Calculated properties

Within HSE06 hybrid DFT, the point defect V(Ga)⁰ (site 6 of 6) in Ga6AlPAs6 (#160) (cell size N_atoms = 42) is found to have a theoretical largest energy gap near the Fermi level of 0.707 eV and a theoretical HOMO-LUMO gap of 0.000 eV. Within r2SCAN+D3(BJ), the point defect Ba(Sc) in monoclinic wolframite ScNbO4 (substituted fraction x = 1/4) is found to have a theoretical largest energy gap near the Fermi level of 2.843 eV and a theoretical HOMO-LUMO gap of 0.500 eV. Experimentally, undoped ScNbO4 (monoclinic wolframite-type, P2/c) has a band gap of 4.8 eV (powder, UV-vis diffuse reflectance). Within TM, Be3CdZn3S7 (#160) is found to have a theoretical largest energy gap near the Fermi level of 2.005 eV and a theoretical HOMO-LUMO gap of 2.005 eV. Within HSE06 hybrid DFT, a neutral Cu interstitial in InGa3As4 (Pmm2) (32-atom cell) is found to have a theoretical largest energy gap near the Fermi level of 0.834 eV and a theoretical HOMO-LUMO gap of 0.000 eV. As measured, In0.25Ga0.75As (alloy, F-43m) has a band gap of 1.18 eV (film, strained on GaAs, optical measurement). The point defect As(N) (next to 1 Ge and 3 Sc) in Sc6ZnGeN8 (#111) (substituted fraction x = 1/16) was studied in SOGGA, where its theoretical largest energy gap near the Fermi level equals 1.405 eV and its theoretical HOMO-LUMO gap equals 1.405 eV. Sr2MgPoO6 (#12) was studied in HSE06 hybrid DFT, where its theoretical largest energy gap near the Fermi level equals 2.971 eV and its theoretical HOMO-LUMO gap equals 2.888 eV. BaWO4 (#15) was studied in HSEsol, where its theoretical largest energy gap near the Fermi level equals 6.337 eV and its theoretical HOMO-LUMO gap equals 6.337 eV. Within DD-RSH-CAM, the point defect V(O)⁰ (site 5 of 10) in HfWO5 (#6) (cell size N_atoms = 28) (remark: doubtful: the moment doesn't fit the electron count, so bands are partly filled on this k-mesh) is found to have a theoretical largest energy gap near the Fermi level of 1.426 eV, a theoretical HOMO-LUMO gap of 0.000 eV, a total spin moment per cell of 1 μ_B and a maximum atom-resolved spin moment of 0.912 μ_B. The point defect V(P)⁰ (site 3 of 3) in GaAl5P3As3 (#25) (cell size N_atoms = 24) was studied in HSE06 hybrid DFT, where its theoretical largest energy gap near the Fermi level equals 1.056 eV and its theoretical HOMO-LUMO gap equals 0.000 eV. Within revM11, Sc2GeSe4 (#160) is found to have a theoretical largest energy gap near the Fermi level of 4.642 eV and a theoretical HOMO-LUMO gap of 4.642 eV. Within DD-r2SCANH, a neutral Se vacancy (next to 4 Mg) in Mg2Zn3SSe4 (R3m) (40-atom cell) is found to have a theoretical largest energy gap near the Fermi level of 2.492 eV and a theoretical HOMO-LUMO gap of 2.492 eV. Bi substituting for Te (site 2 of 3) in Ge7SSe3Te3 (Cm) (1 in 12) was studied in HSE06 hybrid DFT, where its theoretical largest energy gap near the Fermi level equals 0.498 eV and its theoretical HOMO-LUMO gap equals 0.000 eV.